First-principles data

- C15 Pd₂Sr: GGA-PBEsol lattice constant a 7.781 Å [experiment: a = 7.8 Å (Cu2Mg type (C15), X-ray diffraction)]
- beta-trisilicon tetranitride, C(N) center (site 1 of 2), 1 in 16: GGA-PBEsol lattice constant a 7.690 Å, lattice constant c 2.905 Å, mean distance from the doped site to its 3 nearest neighbours 1.815 Å, change in volume per atom 1.448 %
- SnSi₆Ge₇ (space group R3): GGA-PBEsol lattice constant a 10.50 Å, lattice constant c 9.717 Å
- Hf₄C₃N (space group P4/mmm), B(N) center, under +1.6% of biaxial strain in the (001) plane, 1 in 4: GGA-PBE lattice constant a 4.693 Å, lattice constant c 4.616 Å, mean distance from the doped site to its 6 nearest neighbours 2.349 Å, change in volume per atom 0.594 %
- Ga₂InPAs₂ (space group P3m1), Cd(Ga) center (next to 1 As and 3 P), 1 in 8: GGA-PBE lattice constant a 4.114 Å, lattice constant c 10.21 Å, mean distance from the doped site to its 4 nearest neighbours 2.581 Å, change in volume per atom 1.053 %
- HfZrN2 (space group Pm): r²SCAN lattice constant a 5.582 Å, lattice constant b 3.218 Å, lattice constant c 7.903 Å
- HfSTe (space group P3m1): PBE+D3(BJ) lattice constant a 3.737 Å, lattice constant c 6.230 Å
- SbVS₄ (space group P-6m2): PBE+D3(BJ) lattice constant a 3.346 Å, lattice constant c 11.93 Å
- AgAuNiPd (space group Cm), Cu(Pd) center, 25% Cu: GGA-PBE lattice constant a 9.373 Å, lattice constant b 2.816 Å, lattice constant c 4.750 Å, mean distance from the doped site to its 12 nearest neighbours 2.758 Å, change in volume per atom -1.483 %
- ZrCdP₂ (space group P3m1): GGA-PBEsol lattice constant a 4.347 Å, lattice constant c 5.472 Å
- B₃Al₂P₅ (space group Cm), Ti(Al) center (site 1 of 2), 1 in 6: GGA-PBE lattice constant a 5.871 Å, lattice constant b 3.390 Å, lattice constant c 15.12 Å, mean distance from the doped site to its 4 nearest neighbours 2.327 Å, change in volume per atom -1.624 %
- Ga₂InSbAs₂ (space group P3m1): GGA-PBE lattice constant a 4.284 Å, lattice constant c 10.49 Å, density 5.234 g/cm³, mean distance to the nearest neighbour 2.575 Å, shortest distance between two atoms 2.491 Å
- lanthanum stannate pyrochlore: r²SCAN lattice constant a 10.73 Å [experiment: a = 10.697 Å (cubic pyrochlore, powder XRD)]
- Ga₂InSb₃ (space group Cm): GGA-PBE lattice constant a 7.780 Å, lattice constant b 13.48 Å, lattice constant c 4.501 Å
- WMo2S6, sheet: GGA-PBEsol lattice constant a 5.444 Å, mean distance to the nearest neighbour 2.394 Å, height between the outermost atoms 3.124 Å, mean distance from Mo to its 6 nearest neighbours 2.394 Å
- SnCuO₂ (space group P4mm): rev-vdW-DF2 lattice constant a 3.849 Å, lattice constant c 4.192 Å, density 5.728 g/cm³, mean distance to the nearest neighbour 2.032 Å, mean spacing of the layers 4.192 Å